Computed values

Formula & Space group & Case & Theory & Theoretical smallest direct gap [eV] & experimental value \\
\hline
rock-salt calcium monosulfide & Fm$\bar{3}$m, No. 225 & +2.4% biaxial strain in the (001) plane & HSE06@PBE & 4.421 & unstrained CaS (Fm-3m): smallest direct gap 5.3 eV \\
Al4As3Sb & P3m1 & - & DFT (LDA) & 0.474 & - \\
Janus SnSSe & - & +3% biaxial strain in the (0001) plane & DFT-HSE06 & 1.257 & - \\
zinc-blende cadmium(II) sulfide & - & -1.2% biaxial strain in the (001) plane & DFT-PBEsol & 0.951 & unstrained CdS (cubic, F-43m): band gap 2.48 eV \\
silicon(IV) oxide & Cc, No. 9 & - & DFT-PBE & 5.756 & SiO2 (P42/mnm): optical gap 8.75 eV (single crystal, 290 K, optical absorption threshold) \\
c-boron nitride & - & at 2 GPa & DFT-HSE06 & 10.56 & BN (hexagonal (layered), P63/mmc): smallest direct gap 6.42 eV (film, 300 K, photocurrent excitation spectroscopy) \\
rutile SnO2 & P42/mnm & -3% biaxial strain in the (001) plane, other dimensions held & DFT-PBEsol & 1.540 & SnO2 (P42/mnm): band gap 3.5 eV (n-type electrode) \\